First-principles data

crystal, space group, system, expt., method, remark, result
LaAt3, No. 63, -, -, PET-MAD-S 1.6+D3(BJ) (machine-learned potential), without LO-TO splitting, top zone-centre optical mode 127 cm⁻¹
SnHf2S2Se4, No. 156, -, -, HSE06+D3(BJ), -, theoretical direct band gap 1.987 eV
AlZnScO4, No. 160, -, -, PBEsol, -, static dielectric constant 13.3
Zn4MgS4Se, No. 160, under biaxial strain of +2% in the (0001) plane, -, r2SCAN, -, lowest optical phonon frequency at Γ (imaginary shown as negative) 44.12 cm⁻¹; ⟨ε∞⟩ 5.235; n∞ (orientational average) 2.288; birefringence (ne − no) -0.047
ordered Sc0.5Ga0.5N, No. 8, uniaxial [010] strain of +2%, -, HSE06, -, maximum first-shell bond length around scandium 2.190 angstrom; ⟨ε⊥⟩ -0.687 %
rock-salt CaSe, -, -, "band gap 3.85 eV (NaCl type, single crystal, 2 K, indirect, X conduction band to Γ valence band)", GW (G₀W₀@r2SCAN), -, theoretical E_gap 3.86 eV
Be4NaSb3, No. 166, -, -, PET-OMat-S (machine-learned potential), -, Voigt–Reuss–Hill shear modulus 16.33 GPa; VRH-averaged elastic modulus E 43.18 GPa; second-order elastic constant C11 79.39 GPa; second-order elastic constant C12 17.71 GPa; second-order elastic constant C13 28.15 GPa; second-order elastic constant C33 58.25 GPa
CuRuTa, No. 107, -, -, RPA@r2SCAN, -, formation enthalpy -0.18 eV atom⁻¹
Sn2PbGeSe2Te2, Pm, -1.6% biaxial strain in the (001) plane, -, SCAN, -, theoretical E_gap 0.00 eV
Mg2CaEuSr2, No. 139, -, -, r2SCAN, not the ground state, volume 39.8 Å^3/atom
L12 MnPd3, Pm-3m, -, "MnPd3 (I4/mmm): ordered moment 4 μB (for Mn, give or take 0.2, by neutron diffraction, on a polycrystal)", revTPSS, -, electronic density of states near the Fermi level (within about 0.2 eV) 0.919 states/eV per atom; Fermi-surface average of vF 3.454 10⁵ m/s; spin polarization around the Fermi energy -12.83 %; maximum spin magnetic moment on a single atom 3.877 μ_B
BiLi6Sb, No. 123, 1/1 SL, -, PET-MAD-S 1.6 (machine-learned potential), -, incompressibility 30 GPa
Ga2S2BrI, No. 25, -, -, r2SCAN+D3(BJ), -, formation enthalpy -0.79 eV atom⁻¹
Ag4IClBr2, No. 82, -, -, r2SCAN, -, effective mass of electrons 0.25 m_e
SnThTl2S4, No. 10, -, -, PBEsol, -, theoretical direct band gap 1.128 eV
Be2Ge2PAs3, No. 5, -, -, HSE06, -, direction-averaged hole mass mh (harmonic mean) 0.210 m_e
Pd5ScAs, No. 123, -, -, PBEsol, -, lowest optical phonon frequency at Γ (imaginary shown as negative) 101.5 cm⁻¹; phonon-limited in-plane resistivity ρab at 300 K 22.06 micro-ohm cm; c-axis ρe-ph at 300 K 11.84 micro-ohm cm; EPC constant λ 0.171; mean free path le of conduction electrons at 300 K 25.54 nm
MoNa2OBr5, No. 107, -, -, LDA, not the ground state, theoretical E_gap 0.28 eV
ordered Ge0.75Sn0.25O2, No. 47, -, -, PBEsol, -, "Voigt–Reuss–Hill shear modulus 114.3 GPa; VRH-averaged elastic modulus E 291.6 GPa; Poisson's ratio νH in the Hill approximation 0.276; speed of sound (longitudinal, polycrystalline) 7.636 km/s; polycrystalline transverse sound velocity 4.248 km/s"
MgY2ScN, P4/mmm, -, -, PBEsol, -, electronic density of states near the Fermi level (within about 0.4 eV) 0.739 states/eV per atom
ZnPb2Br5Cl, Cm, -, -, r2SCAN, without LO-TO splitting, top zone-centre optical mode 227 cm⁻¹
ordered Mo0.5W0.5N, No. 187, keeping the ZrWN2 lattice, -, HSE06, -, electronic density of states near the Fermi level (within about 0.2 eV) 0.631 states/eV per atom; Fermi-surface average of vF 4.507 10⁵ m/s
ScCuCo2C, P4/mmm, -, -, PBEsol, -, cell length a 3.781 angstrom; lattice parameter c 3.909 angstrom; ρ 7.084 g/cc; mean nearest-neighbor separation 2.060 angstrom; Cu–neighbour distance averaged over the 2 closest atoms 1.955 angstrom
Ni2RhTi, No. 123, -, -, r2SCAN+rVV10, -, electronic density of states near the Fermi level (within about 0.4 eV) 0.513 states/eV per atom; spin polarization around the Fermi energy -46.63 %; maximum spin magnetic moment on a single atom 0.400 μ_B
Ga5InSb4As2, No. 1, -, -, PBEsol, -, volume 27.4 Å^3/atom
ordered Ta2Ge0.5Si0.5, No. 97, keeping the Hf4GeSi lattice, -, HSE06, -, electronic density of states near the Fermi level (within about 0.2 eV) 0.442 states/eV per atom
Zn2CdBeTe4, No. 8, -, -, PET-OMat-S (machine-learned potential), -, incompressibility 43 GPa
IrHf3Zr2, No. 166, -, -, MACE-MPA-0 (machine-learned potential), -, Voigt–Reuss–Hill shear modulus 56.76 GPa; VRH-averaged elastic modulus E 148.2 GPa; second-order elastic constant C11 194.0 GPa; second-order elastic constant C12 66.16 GPa; second-order elastic constant C13 101.8 GPa; second-order elastic constant C33 232.6 GPa
ordered In0.75Ga0.25Se, No. 160, uniaxial [11-20] strain of +0.8%, -, rVV10, without LO-TO splitting, top zone-centre optical mode 240 cm⁻¹
Sn3TeSe5, No. 156, -, -, r2SCAN+D3(BJ), without LO-TO splitting, top zone-centre optical mode 253 cm⁻¹
AlMoTi2C2, No. 186, -, -, r2SCAN+SOC, -, electronic density of states near the Fermi level (within about 0.4 eV) 0.339 states/eV per atom
AlRuCl6, No. 166, uniaxial [0001] strain of +1%, -, HSE06, not the ground state, maximum spin magnetic moment on a single atom 0.871 μ_B